Simulation summary

- TaMoC2 [P4/mmm]: DFT (PBE) volume 11 Å³/atom
- Ag2I3 [R-3c], at a pressure of 1.5 GPa: DFT (LDA) (remark: doubtful: it relaxed to a cell whose proportions differ from the given one's by over 8%) volume 28 Å³/atom
- InS, atomically thin sheet, in-plane uniaxial ε = +1.5%, ⊥ shortest lattice translation, other dimensions kept constant: HSE06@PBE calculated band gap 2.7 eV
- beta-CuCl, +2% [1-100] uniaxial strain: PBE+D3(BJ) (remark: without LO-TO splitting) highest zone-center phonon frequency 269 cm-1; vs experiment: unstrained CuCl (F-43m): highest zone-centre phonon = 166 cm⁻¹ (4.2 K, inelastic neutron scattering)
- B4 MgO, shear strain of +4.5% between the [11-20] and [1-100] directions: DFT (PBEsol) calculated smallest direct gap 3.362 eV; vs experiment: unstrained MgO (rock-salt, Fm-3m): band gap = 7.8 eV (approximate)
- Lu2HgS4 [Fd-3m]: MACE-MPA-0 (machine-learned potential) shear modulus (Hill average) 20.56 GPa, Young's modulus (Hill average) 55.38 GPa, elastic constant C11 78.44 GPa, elastic constant C12 51.02 GPa, elastic constant C44 26.99 GPa, Poisson's ratio (Hill average) 0.347
- LaMnSi2 [Cmcm], +1% biaxial strain in the (010) plane: MACE-MPA-0 (machine-learned potential) energy relative to the unstrained cell 1.731 meV/atom, mean in-plane stress, positive in tension 1.435 GPa
- Mg2CdZn3O6 [R3]: MACE-MPA-0 (machine-learned potential) volume 13 Å³/atom